Calculations on TiIr (Cmmm) with PBEsol+DMFT yield a maximum PM-phase persistent d-shell moment of 0.109 Bohr magnetons, a largest instantaneous d-shell magnetic moment of 1.567 Bohr magnetons and a ratio of the quasiparticle effective mass to the band mass of 1.116. Calculations on TiNbAlC (P-3m1) with mBEEF yield a formation energy per atom of -0.69 eV per atom. With SG4, we obtain for Be3Zn2SeTe4 (R3m) (under uniaxial strain of -1.5% in the [11-20] direction) a calculated minimum vertical band gap of 1.111 eV. With DFT (LDA), we obtain for MgZnO2 (I41/amd) a calculated energy band gap of 1.92 eV. When Mg0.5Zn0.5O (alloy) is measured, the band gap is 4.5 eV (film, metastable solid solution). With DFT-PBEsol, we obtain for Rb2MgZnF6 (Fm-3m) a low-frequency dielectric constant of 7.0. Calculations on Nb3B4 (Immm) with WC yield a mean atomic volume of 10.3 A^3/atom. In experiments on it, the volume is 10.97 Å³/atom (diffraction). With DFT-HSE06, we obtain for Na3In3SeS5 (P31m) (at 0.5 GPa) a calculated energy band gap of 2.79 eV. Calculations on AgSbS2 (Pnma) with HSE06+D3(BJ) yield a mean atomic volume of 22.2 A^3/atom. Experiment gives AgSbS2 (C2/c) a volume of 23.17 Å³/atom (diffraction). With N12, we obtain for high-pressure δ-V2O5 (applied [001]–[010] shear of +3%) an E_strain of 0.972 meV per atom and a shear stress component of 1.000 GPa. Calculations on Ba6HfO8 (Fm-3m) (at 4 GPa) with DFT-r2SCAN yield a mean atomic volume of 19.9 A^3/atom. With HSE12s, we obtain for SrZrCo2 (P4/mmm) an electronic density of states near the Fermi level (within about 0.2 eV) of 0.579 states/eV per atom, a spin polarization ratio near the Fermi energy of -10.49 % and a largest local spin magnetic moment μ_spin of 1.882 Bohr magnetons. With PET-OMat-S (machine-learned potential), we obtain for Ti2VCN2 (Cm) (remark: without LO-TO splitting) a highest phonon wavenumber at q = 0 (without LO–TO splitting) of 643 cm⁻¹. Calculations on Cu3PtGa4 (P4/mmm) with DFT-r2SCAN yield a density ρ of 9.951 g/cc, an average nearest-neighbor distance ⟨dNN⟩ of 2.650 Å, an a-axis length of 2.757 Å, a cell parameter along the c axis of 14.59 Å and an average Cu-site bond length (first coordination sphere) of 2.735 Å. Calculations on RuRh3 (Pmmm) with DFT-PBEsol (remark: without LO-TO splitting) yield a highest phonon wavenumber at q = 0 (without LO–TO splitting) of 234 cm⁻¹. Calculations on PtNiGeSi (Pmm2) with SOGGA yield a calculated energy band gap of 0.00 eV. With HSE12, we obtain for TiWZn4 (F-43m) a mean atomic volume of 14.2 A^3/atom. Calculations on W2Cr3Si (Amm2) with DFT-r2SCAN yield a wavenumber of the lowest-lying optical phonon at the Brillouin zone centre (negative if imaginary) of 157.5 cm⁻¹. Calculations on HgIn4Sb4S (R3m) (+2% uniaxial strain along [1-100]) with DFT (LDA) yield a calculated energy band gap of 0.00 eV. With DFT-r2SCAN, we obtain for Sc2RuPd (P4/mmm) (using the Sc2RuNi cell parameters) (remark: doubtful: differences from other cells or methods may come from unequal k-meshes, smearings or other settings; without LO-TO splitting) a highest phonon wavenumber at q = 0 (without LO–TO splitting) of 352 cm⁻¹. With DFT-HSE06, we obtain for Ti2NbSi2 (P4/mbm) (under uniaxial strain of +3% in the [110] direction) a calculated energy band gap of 0.00 eV. Calculations on CaNiAgSi2 (F222) with MACE-MPA-0 (machine-learned potential) yield a mean atomic volume of 17.4 A^3/atom. Calculations on InGa4As5 (Imm2) with r2SCAN+rVV10 (remark: doubtful: it includes the strain energy of another functional's geometry) yield a formation energy per atom of -0.41 eV per atom. With HSE12s, we obtain for MnCo2Bi (Immm) an electronic density of states near the Fermi level (within about 0.4 eV) of 0.410 states/eV per atom, a spin polarization ratio near the Fermi energy of -21.86 % and a largest local spin magnetic moment μ_spin of 4.507 Bohr magnetons. Calculations on Au2InAg2Sb (P-4m2) with DFT-r2SCAN yield a mean atomic volume of 22.5 A^3/atom.